DFT results

brookite TiO2 [Pbca], (010) surface, 13.8 Å film by PBEsol+U => E<sub>vac</sub> − E<sub>VBM</sub> 7.60 eV; vs lab value: TiO2 (anatase, I41/amd): ionisation energy 7.3 eV (valence band maximum relative to vacuum)
ordered Si<sub>0.75</sub>Ge<sub>0.25</sub> [Cc, #9], (010) surface plane, 13.4 Å thick hydrogen-passivated film by PBEsol => calculated E<sub>gap</sub> 0.00 eV
2H-WS2 [P63/mmc], sheet, 1 layer by PBE => CBM depth below vacuum 3.80 eV; vs lab value: WS2 (R3m): electron affinity 3.62 eV (film, 1 layer, inverse photoemission with UPS)
ScCl3 [R-3], sheet, 2 layers by LDA => m<sub>e</sub>* 2.10 m_e
HfZrSO<sub>3</sub> [Amm2, #38] by TPSS (remark: doubtful: it includes the strain energy of another functional's geometry) => formation energy referenced to the Cmmm phases of HfZrO<sub>4</sub> and HfZrS<sub>4</sub> 80.56 meV atom⁻¹
RuCuAl<sub>4</sub> [P4/nmm, #129], (100) surface plane, film 8.3 angstroms in thickness by PBE => γ<sub>surf</sub> 1.25 J m⁻²
VWN<sub>2</sub> [P-6m2, #187] by LDA (remark: doubtful: it includes the strain energy of another functional's geometry) => E<sub>form</sub> -1.33 eV atom⁻¹
Mo<sub>3</sub>Se<sub>5</sub>S [Cm, #8] by LDA => average volume per atom 19.2 Å^3/atom
Pt<sub>6</sub>SiGe<sub>2</sub> [P-6, #174] by LDA => DOS within ~0.4 eV of E<sub>F</sub> 0.219 states/eV per atom
TaPO<sub>5</sub> [P4/nmm, #129] by r²SCAN+rVV10 (remark: doubtful: it includes the strain energy of another functional's geometry) => E<sub>form</sub> -2.87 eV atom⁻¹
BiSbSeTe<sub>2</sub>, neutral vacant bismuth site (next to 4 Se and 2 Te) in a sheet, 20-atom supercell by PBE (remark: doubtful) => work function Φ 5.26 eV
PtPdSi<sub>4</sub> [R-3m, #166], (11-20) surface plane, film 6.5 angstroms in thickness by PBE => γ<sub>surf</sub> 0.83 J m⁻²
MnCo [P-6m2, #187], (11-20) surface plane, film 7.3 angstroms in thickness by LDA (remark: doubtful: it includes the strain energy of another functional's geometry) => γ<sub>surf</sub> 4.18 J m⁻²
PdAuSn8 [C222], (010) surface, 17.4 Å film by PBEsol => work function Φ 4.06 eV
cubic GaAs, iron atom occupying a gallium lattice site, 1 of 16 replaced by r2SCAN => substitution energy E<sub>sub</sub> 1.63 eV
CaMgRh4O8 [F-43m] by AM05 => calculated E<sub>gap</sub> 0.98 eV
calcite-type GaBO<sub>3</sub>, neutral vacant boron site, 40-atom supercell by PBE => total magnetization of the cell 3 Bohr magnetons, highest spin magnetic moment among all atomic sites 0.703 Bohr magnetons
c-Si, (111) surface plane, 15.8 Å thick hydrogen-passivated film by PBE => E<sub>vac</sub> − E<sub>VBM</sub> 4.76 eV
TiMoN [I-4m2, #119] by PBE => average volume per atom 12.1 Å^3/atom
alpha-cadmium sulfate (100) surface [Pmn2₁], 9.8 Å thick layer by HSE06@PBE => CBM depth below vacuum 4.15 eV
Al<sub>2</sub>CS [P3m1, #156] by MACE-MPA-0+D3(BJ) (machine-learned potential) => average volume per atom 15.2 Å^3/atom
zinc-blende SiGe [F-43m], (110) surface, 7.9 Å film, hydrogen-capped by PBEsol => E<sub>vac</sub> − E<sub>VBM</sub> 4.54 eV
SnO, In substituting for Sn in a sheet, 25% In by PBEsol => work function Φ 4.68 eV
ordered Sn<sub>0.5</sub>Si<sub>0.5</sub>O<sub>2</sub> [Cmmm, #65], (010) surface plane, film 9.7 angstroms in thickness by PBEsol => γ<sub>surf</sub> 1.35 J m⁻²